Compound; Symmetry; System; measured; Functional; Remark; Result
TaMoReS₆; Cm; -; -; PET-OMAD-S+D3(BJ) (machine-learned potential); -; "Voigt–Reuss–Hill shear modulus 45.97 GPa; Hill Young's modulus E_H 114.0 GPa; VRH Poisson's ratio 0.240"
TiWCu; -; (100) surface slab, about 8 Å thick (on the ordered crystal's own axes), with Pt for the outermost Cu; -; r2SCAN; -; electron work function 4.11 eV
CdZn3Te4; R3m; (11-20) surface, 8.7 Å film; -; PBEsol+D3; -; ionization potential (IP) 5.32 eV
GeCu₂O₄; C2/c; substitutional Ag impurity at the Cu site (AgCu), 1 in 8; -; MN15; doubtful: a hybrid seldom loses a moment, so this one has probably kept a false state from its start; "calculated largest E_g near the Fermi energy 3.599 eV; calculated energy separation between the highest filled and lowest empty states 3.599 eV; total magnetic moment per cell 0.000 μ_B; highest spin magnetic moment among all atomic sites 0.711 μ_B"
MoVS₃Se; Pmm2; neutral vacancy on the S sublattice (v(S)) (site 2 of 3), 24-atom cell; -; HSE03; -; electronic DOS in a window of about ±0.4 eV centered on the Fermi energy 0.301 states/eV per atom
wolframite-type ScNbO4; P2/c; Au substituting for Nb, 1 in 4; undoped ScNbO4 (monoclinic wolframite-type, P2/c): band gap 4.8 eV (powder, UV-vis diffuse reflectance); SCAN+rVV10; -; "calculated largest E_g near the Fermi energy 2.133 eV; calculated energy separation between the highest filled and lowest empty states 2.133 eV"
Na₂ReI₆; P3̄1m; -; -; rVV10; not the ground state; "Voigt–Reuss–Hill shear modulus 4.76 GPa; Hill Young's modulus E_H 12.67 GPa; elastic stiffness c11 24.16 GPa; elastic stiffness c12 9.96 GPa; elastic stiffness c13 5.40 GPa; elastic stiffness c33 22.62 GPa"
Ca₂RhN₂ (001); I4/mmm; 12.2 Å film; -; PBEsol; -; electronic DOS in a window of about ±0.2 eV centered on the Fermi energy 0.735 states/eV per atom
TaNbMo₂S₇Se; Cm; -; -; PET-OMAD-S (machine-learned potential); doubtful: it includes the strain energy of another functional's geometry; energy relative to the composition-weighted average of Ta₂Mo₂S₇Se and Nb₂Mo₂S₇Se in their Cm forms 1.038 meV/atom
CaSc₂Zr₃N₆; P1̄; substitutional Ti impurity at the Zr site (TiZr) (site 2 of 2), 1 in 9; -; MACE-MPA-0 (machine-learned potential); -; substitution energy E_sub 0.53 eV
InGaNAs (112̄0); R3m; 9.3 Å film; -; HISS; -; calculated energy gap 0.63 eV
Ga₁₉Sn₂P₁₅Sb₆; Cm; middle pair; -; r2SCAN+rVV10; doubtful; pair interaction energy (negative = attractive) -0.158 eV